RhPd4Zn5 (P4/mmm, No. 123); DFT (r2SCAN); magnetization M 0.0 μB per atom
K8Te7 (P-6m2, No. 187); DFT (PBE); cell volume per atom 43 A^3/atom
ordered InBr0.5Cl0.5 (Amm2, No. 38); hybrid DFT (HSE06); computed E_gap 1.3 eV
ScUO4 (I4/mcm); DFT (r2SCAN); E_form -3.7 eV per atom
GdMg2 (Fd-3m); DFT (r2SCAN); shear elastic modulus 22.9 GPa; modulus of elasticity 58 GPa
H4SeO3Cl2 (P1, No. 1); r2SCAN+D4; cell volume per atom 16 A^3/atom
IrSBr (P-3, No. 147); r2SCAN+rVV10; cell volume per atom 20 A^3/atom
K3FeF5 (C2/c, No. 15); r2SCAN+U; cell volume per atom 16 A^3/atom
BiOF (P-62m, No. 189); DFT (r2SCAN); cell volume per atom 14 A^3/atom; vs measured: BiOF (P4/nmm): volume = 14.57 Å³/atom (diffraction)
MnOF (C2/m, No. 12); a test of r2SCAN+U's magnetic order (no splitting calculated); average altermagnetic splitting ⟨ΔE⟩ from HSE06 0.000 eV
Fe5O8 (R-3m, No. 166); DFT (r2SCAN); cell volume per atom 11 A^3/atom
Hf2Nb7B2C9 (Cmmm, No. 65), without spin polarization; DFT (r2SCAN); ρ_calc 8.57 g/cc; cohesive energy per atom 7.56 eV per atom; DOS at the Fermi level 0.24 per eV per atom
Ba2ZrReO6 (P4/mmm, No. 123); DFT (r2SCAN); E_form -2.9 eV per atom
In3GaBr4 (Pmma); hybrid DFT (HSE06); computed E_gap 1.5 eV
TbPd4Cd3 (P4/mmm, No. 123); DFT (r2SCAN) (remark: 4f moments left out); magnetization M 0.0 μB per atom
TlAl2TeBr5 (P-1, No. 2); DD-r2SCANH with spin-orbit coupling; DD-r2SCANH minimum direct gap minus fundamental gap 0.03 eV
TlTaS3 (Pnma); r2SCAN+rVV10; ρ_calc 6.96 g/cc; energy above the lowest-energy combination of other phases -36 meV per atom; cohesive energy per atom 4.94 eV per atom
triclinic RuP4; DFT (r2SCAN); r2SCAN-calculated ε_inf 15.35
scheelite-type BaWO4; PBE0; cell volume per atom 17 A^3/atom
Li6Ir2Sn (P6/mmm, No. 191); DFT (r2SCAN); E_form -0.3 eV per atom
Cs2LiWCl6 (Fm-3m, No. 225); r2SCAN+rVV10; largest site-resolved magnetic moment 1.80 μB; μ_0M_s 0.00 T; energy of the lowest non-ferromagnetic order relative to the ferromagnetic state -9 meV per magnetic atom
ScC2O4Cl3 (C2/m, No. 12); r2SCAN+rVV10; magnetization M 0.0 μB per atom
NaYO2 (P6_3/mmc, No. 194); DFT (PBE); cell volume per atom 14 A^3/atom; vs measured: NaYO2 (C2/c): volume = 13.62 Å³/atom (diffraction)
CsMgFeTe3 (Cmcm); DFT (r2SCAN); computed E_gap 1.0 eV
NaCoTiO4 (P2_1/m, No. 11); r2SCAN+U; cell volume per atom 11 A^3/atom
Gd2MgSi2 (P4/mbm); DFT (PBE); magnetization M 0.0 μB per atom
Ag7ZrF15 (Cm, No. 8), gap: HSE06, wavelength: 808, thickness: 500; DFT (r2SCAN); computed Kane energy EP of the lowest direct interband transition 0.00 eV
ZnFe2O4 (R-3m, No. 166); r2SCAN+U; largest site-resolved magnetic moment 3.67 μB; μ_0M_s 0.00 T; energy of the lowest non-ferromagnetic order relative to the ferromagnetic state -173 meV per magnetic atom; vs measured: ZnFe2O4 (Fd-3m): ordered moment = 3 μB (single crystal, for Fe, 6 K, single-crystal neutron diffraction); ZnFe2O4 (spinel, Fd-3m): saturation magnetisation = 0.276 T (film, nanostructure, sputtered, annealed 300 C in air, nanocrystalline, cation-disordered, field in plane)
CuBe2AlSe4 (I-4, No. 82); hybrid DFT (HSE06); magnetization M 0.0 μB per atom
Mg2SiSe4 (I-4, No. 82); HSEsol; magnetization M 0.0 μB per atom
graţianite (Bi2MnS4); r2SCAN+rVV10; cell volume per atom 23 A^3/atom
LiI (P6_3mc, No. 186); DFT (PBE); ρ_calc 3.32 g/cc; energy above the lowest-energy combination of other phases -852 meV per atom; cohesive energy per atom 2.70 eV per atom; vs measured: LiI (Fm-3m): density = 4.06 g/cm³ (298 K), cohesive energy = 529 kJ/mol (heats of formation)